Computed values

GaMnNiPd (I4̄m2, No. 119), (001) biaxial strain, ε = -1%; DFT-PBEsol; calculated energy gap: 0.00 eV
AsC₂InTa₄ (P6̄m2, No. 187); DFT-r2SCAN; density of states within about 0.2 eV of the Fermi energy: 0.364 states/eV per atom; shear modulus (VRH average): 110.1 GPa; Hill-averaged Young's modulus: 278.4 GPa; elastic tensor component C11: 316.2 GPa; elastic tensor component C12: 84.08 GPa; elastic tensor component C13: 169.2 GPa
CO2 (P42/mnm), at 1 GPa; PBEsol+D3(BJ)-ATM (remark: without LO-TO splitting); ω_max(Γ): 2343 cm⁻¹; vs experiment: CO2 (alpha-CO2 (cubic), Pa-3): highest zone-centre phonon 2344 cm⁻¹ (film, 65 K, infrared transmission spectroscopy)
W2MoS6, sheet; DFT (LDA); conduction band minimum below the vacuum level: 4.41 eV
BrNiO₃Sr₂ (P4/nmm, No. 129), keeping the Sr₂NiO₃Cl lattice; DFT-r2SCAN; B_0: 90 GPa
Au₄Ga₃La (P4/mmm, No. 123); r2SCAN+rVV10 (remark: doubtful: it includes the strain energy of another functional's geometry); ΔH_f: -0.51 eV per atom
AuGaZr (P6̄m2, No. 187); DFT-r2SCAN; ΔH_f: -0.69 eV per atom
Cd3Sn2Se2Te3 (C2/m), -0.75% biaxial strain in the (001) plane; WC; density of states within about 0.2 eV of the Fermi energy: 0.129 states/eV per atom